TiTaCo2Si2 [Amm2], -2.4% biaxial strain in the (010) plane by PET-OMat-S (machine-learned potential) → elastic strain energy 3.780 meV/atom, average of the two in-plane principal stresses (tension taken as positive) -1.291 GPa
SrNiAgZn [No. 160] by HSE06 → mean density of states in a window of roughly ±0.2 eV centred on E_F 0.392 states/eV per atom, mean Fermi speed 7.019 10⁵ m/s
Hf4N [No. 65] by r2SCAN+rVV10 → formation energy -0.8 eV per atom
B20-type MnGe by optB86b-vdW → mean density of states in a window of roughly ±0.2 eV centred on E_F 0.498 states/eV per atom, near-E_F spin polarization -25.02 %, maximum site-projected spin moment 2.156 μ_B; vs measured: ordered moment 1.81 μB (for Mn, in a model of a helix of constant moment, at 1.8 K, by neutron diffraction, on a powder)
Bi2AsSe [No. 12] by r²SCAN → V/N 28 Å^3/atom
Cr3ReFe2Al2 [No. 69] by PBEsol (remark: doubtful) → mean density of states in a window of roughly ±0.4 eV centred on E_F 0.975 states/eV per atom
SrLiSF [No. 129] by r²SCAN → static relative permittivity 10
Ni3Si [No. 194] by r2SCAN-L → V/N 11 Å^3/atom